A two-dimensional (2D) nanosheet of mercuric chloride (HgCl2) was studied in PBE, where its electron effective mass equals 0.66 m_e.

VGeSi (space group F222) was studied in r2SCAN, where its density of states within about 0.2 eV of the Fermi level equals 0.555 states/eV per atom.

Within rev-vdW-DF2, ZrSi3C2Ge2 (space group P3m1) is found to have a density of states within about 0.2 eV of the Fermi level of 0.378 states/eV per atom.

Within PET-MAD-S 1.6 (machine-learned potential), PdAu3Sn2 (space group C2/m) is found to have a formation energy of -0.1 eV/atom.

Within PBE+D3(BJ), ordered WSe0.75Te1.25 (space group Pm) is found to have a formation energy of -0.2 eV/atom.

TaPtS4 (space group P2/m) was studied in rev-vdW-DF2, where its volume equals 20 Å³/atom.

Within GFN1-xTB (tight binding), WSSe (space group P3m1) is found to have a volume of 18 Å³/atom.

Within PBE, hafnium germanate (HfGeO4) (space group P-4m2) is found to have a formation energy of -2.3 eV/atom.

BaIn4 (space group I4/mmm) was studied in PBEsol, where its density equals 6.769 g/cm³, its mean distance to the nearest neighbour equals 3.047 Å, its lattice constant a equals 4.954 Å, its lattice constant c equals 11.93 Å and its mean distance from the In site to its first shell of neighbours equals 2.925 Å.

Within SevenNet-0 (machine-learned potential), SnSSe (space group R3m) (uniaxial strain ∥ [1-100]: -0.8%) is found to have a volume of 26 Å³/atom.

Sb4PO4I (space group C2/m) was studied in r2SCAN+rVV10 (remark: doubtful: the gap is so narrow that the bands may be crossed or inverted), where its calculated smallest direct gap equals 0.272 eV.

MnFe2Ni3 (space group P2/m) was studied in AM05, where its magnetic moment equals 1.4 μB/atom.

In2SSe2 (space group P-3m1) ((0001)-plane biaxial strain: -1%) was studied in mBJ, where its calculated band gap equals 0.9 eV.

Within r2SCAN, Au2Ag (space group P63/mmc) is found to have a volume of 18 Å³/atom.

Within PBEsol, Ba2CaB2O6 (space group C2/m) is found to have a lattice constant a of 9.654 Å, a lattice constant b of 5.424 Å, a lattice constant c of 6.602 Å, a density of 4.784 g/cm³, a mean distance to the nearest neighbour of 1.721 Å and a β of the conventional cell of 119.8 °. As measured, it has a = 9.636, b = 5.432, c = 6.635 Å (crystal structure determination by diffraction, on the paper's own axes).

Within LDA, InN (space group F-43m) (+1% uniaxial strain along [111]) (remark: without LO-TO splitting) is found to have a highest zone-center phonon of 465 cm-1. Experimentally, InN (F-43m) has a highest zone-centre phonon of 457 cm⁻¹ (film, Raman scattering).

In2GaAlN4 (space group Ama2) was studied in MS2 (remark: doubtful: it includes the strain energy of another functional's geometry), where its energy relative to the I-4 order equals 34.35 meV/atom.

LaIrSi3 (space group I4mm) (-1.5% biaxial strain in the (110) plane) was studied in PBEsol, where its lowest optical phonon at the zone centre (negative if imaginary) equals 114.0 cm⁻¹.

Ag3Ga4 (space group I4/mmm) was studied in r2SCAN, where its volume equals 17 Å³/atom.

Within revPBE+D3(BJ), InAlPSb (space group Pmm2) ((001)-plane biaxial strain: -2%) is found to have a calculated smallest direct gap of 0.334 eV.

Within HSE06@PBE, strontium nitride chloride (Sr2NCl) (space group R-3m) ((0001)-plane biaxial strain: -2%) is found to have a calculated smallest direct gap of 2.984 eV.

Within r2SCAN, Ga5BN4Sb2 (space group P3m1) is found to have a volume of 15 Å³/atom.

chromium vanadate-III was studied in r2SCAN (remark: not the ground state), where its largest spin moment on one atom equals 2.817 μB. In the lab, it shows an ordered moment of 2.1 μB (powder, for Cr, 4.2 K, low-resolution neutron diffraction).

Within PET-OMAD-S (machine-learned potential), SnSi2Ge3 (space group I-4m2) ((001)-plane biaxial strain: +3%) is found to have an energy relative to the unstrained cell of 12.00 meV/atom and a mean in-plane stress, positive in tension of 2.709 GPa.

Within PBEsol, Zr2Nb3CN4 (space group Immm) ((001)-plane biaxial strain: -3%) (remark: doubtful: the k-mesh, or the interpolation on it, may be too coarse) is found to have a density of states within about 0.2 eV of the Fermi level of 0.375 states/eV per atom.

Ni4SiGe3 (space group Pmn21) was studied in vdW-DF-cx (remark: doubtful: it includes the strain energy of another functional's geometry), where its formation energy equals -0.3 eV/atom.

Within PBE, InAlO3 (space group P63/mmc) (+1% biaxial strain in the (10-10) plane) (remark: without LO-TO splitting) is found to have a highest zone-center phonon of 715 cm-1.

Within r2SCAN, Na5FeGe2O8 (space group C2) is found to have a largest spin moment on one atom of 4.030 μB.

Within PBE, calcium orthostannate (Ca2SnO4) (space group Pbam) (uniaxial strain ∥ [001]: -1%) is found to have a longest distance from Sn to its first shell of neighbours of 2.162 Å and a mean transverse strain of 0.264 %.

Within PET-OMat-S (machine-learned potential), Ru3Ir (space group P-3m1) (+2% biaxial strain in the (11-20) plane) is found to have a volume of 14 Å³/atom.

Within PBE+D3(BJ), InGaAlSb3 (space group Cc) is found to have an electron effective mass of 0.02 m_e.

TiV2NbO8 (space group Pm) ((010)-plane biaxial strain: -2%) was studied in PET-OMat-S (machine-learned potential), where its volume equals 17 Å³/atom.